Computed values

With BEEF-vdW, we obtain for LaCdPS (space group R-3m) a volume per atom of 25.6 Å³/atom. Calculations on AgGaOS (space group #14) with r2SCAN yield a volume per atom of 18.2 Å³/atom. Calculations on Ga3InLa4Zn4 (space group #6) with r2SCAN yield a volume per atom of 23.3 Å³/atom. Calculations on Co4LaNb (space group #216) with TM yield a volume per atom of 13.8 Å³/atom. With HSE06+D3, we obtain for C2H6Cd (space group #14) a volume per atom of 10.9 Å³/atom. Experimentally, it has a volume of 11.16 Å³/atom (150 K, diffraction). Calculations on NiCo4 (space group I4/mmm) with PBEsol yield a volume per atom of 10.4 Å³/atom. Calculations on HfTe6Ti2 (space group #162) with r2SCAN+D3(BJ) yield a volume per atom of 28.2 Å³/atom. Calculations on Mg3CdPbSeTe4 (space group Cm) with MACE-MPA-0 (machine-learned potential) yield a volume per atom of 36.0 Å³/atom. With PBEsol, we obtain for CdMgSeTe (space group #160) a volume per atom of 30.2 Å³/atom. With vdW-DF2, we obtain for Sr (space group #229) a volume per atom of 51.0 Å³/atom. Experiment gives Sr (Fm-3m) a volume of 56.32 Å³/atom (diffraction). Calculations on Br3CF3Ge (space group #12) (under an applied pressure of 3 GPa) with HSE06+D3 yield a volume per atom of 20.5 Å³/atom. Calculations on P6Sr (space group #70) with r2SCAN yield a volume per atom of 21.1 Å³/atom. With r2SCAN, we obtain for Cu5Hg (space group #38) a volume per atom of 13.2 Å³/atom. Calculations on Ba3Sr5Ti8O24 (space group P4/mmm) (-1.5% biaxial strain in the (110) plane) with PET-OMat-S+D3(BJ) (machine-learned potential) yield a volume per atom of 12.1 Å³/atom. With PBEsol, we obtain for B3Ni4 (space group #62) (under an applied pressure of 6 GPa) a volume per atom of 8.0 Å³/atom. In the lab, B3Ni4 (Pnma) at ambient pressure shows a volume of 8.36 Å³/atom (diffraction). With PBEsol, we obtain for CaO4Ru (space group #141) a volume per atom of 14.6 Å³/atom.